At the r2SCAN meta-GGA level, zircon-type hafnium orthosilicate shows an average volume per atom of 10.8 Å3/atom. Measurements on HfSiO4 (I41/amd) find a volume of 10.73 Å³/atom (diffraction).
At the r2SCAN meta-GGA level, YCuSn (P63mc) shows an average volume per atom of 21.5 Å3/atom.
At the r2SCAN meta-GGA level, hexagonal Ba3Sr2Zn2Ga3Pb (P-6m2) shows an average volume per atom of 30.4 Å3/atom.
At the r2SCAN meta-GGA level, cubic LuRuH3 (Pm-3m) shows an average volume per atom of 9.2 Å3/atom.
At the r2SCAN meta-GGA level, tetragonal MnIrAl2 (I4/mmm) shows an average volume per atom of 13.7 Å3/atom.
According to r2SCAN meta-GGA, LiNbRhTl (F-43m) has an average volume per atom of 16.1 Å3/atom.
According to r2SCAN meta-GGA, trigonal RbTi2N3 (P-3m1) has an average volume per atom of 12.3 Å3/atom.
According to r2SCAN+D4, TeCl3F3 (R3m) has an average volume per atom of 24.6 Å3/atom.
At the optB86b-vdW level, rock-salt germanium monotelluride shows an average volume per atom of 26.6 Å3/atom. Experimentally, GeTe (Fm-3m) has a volume of 27.27 Å³/atom (diffraction).
According to r2SCAN meta-GGA, hexagonal RaBe3O4 (P-62c) has an average volume per atom of 11.2 Å3/atom.
According to r2SCAN meta-GGA, K2ZrO3 (C2/m) has an average volume per atom of 15.4 Å3/atom. In the lab, K2ZrO3 (Pnma) shows a volume of 18.20 Å³/atom (diffraction).
According to r2SCAN+rVV10, monoclinic K3Na3Sb2 (P2_1/m) has an average volume per atom of 34.9 Å3/atom.
At the r2SCAN+rVV10 level, hexagonal lutetium monotelluride (LuTe) (P-6m2) shows an average volume per atom of 27.2 Å3/atom. When LuTe (Fm-3m) is measured, the volume is 26.48 Å³/atom (diffraction).
At the r2SCAN+D4 level, GaAlI2Cl2 (Cmcm) shows an average volume per atom of 35.5 Å3/atom.
At the r2SCAN meta-GGA level, monoclinic Sm2SiO4Te shows an average volume per atom of 16.8 Å3/atom. Measurements on it find a volume of 16.62 Å³/atom (diffraction).
According to r2SCAN+rVV10, hexagonal La2Tl2Te (P6_3/mmc) has an average volume per atom of 32.5 Å3/atom.